C10H4N4S4 (P21/c): calculated and measured properties

Band gap
- calculated, PBEsol+D3(BJ): 1.80 eV
- calculated, HSE03: 2.05 eV
- calculated, r2SCAN+rVV10: 1.67 eV
- calculated, v2-sregTM: 1.87 eV
- calculated, DD-RSH-CAM: 3.52 eV
- calculated, HSE06+D3: 2.51 eV
- calculated, r2SCAN+D3(BJ): 1.70 eV
- calculated, DFT-HSE06: 2.21 eV
- calculated, rVV10: 1.50 eV
- calculated, HSE06+D3(BJ): 2.25 eV
- calculated, DFT-r2SCAN: 1.70 eV
- calculated, SCAN+rVV10: 1.69 eV
- calculated, DFT (LDA): 1.57 eV
- expt.: 2.61 eV (optical gap, powder, diffuse reflectance)

Volume
- calculated, r2SCAN+D3(BJ): 12.83 Å³/atom
- calculated, HSE06+D3: 13.45 Å³/atom
- calculated, DFT (LDA): 11.41 Å³/atom
- calculated, r2SCAN+rVV10: 12.68 Å³/atom
- calculated, rVV10: 12.73 Å³/atom
- calculated, PET-MAD-S 1.6+D3(BJ) (machine-learned potential): 13.14 Å³/atom
- expt.: 13.06 Å³/atom (291 K, diffraction)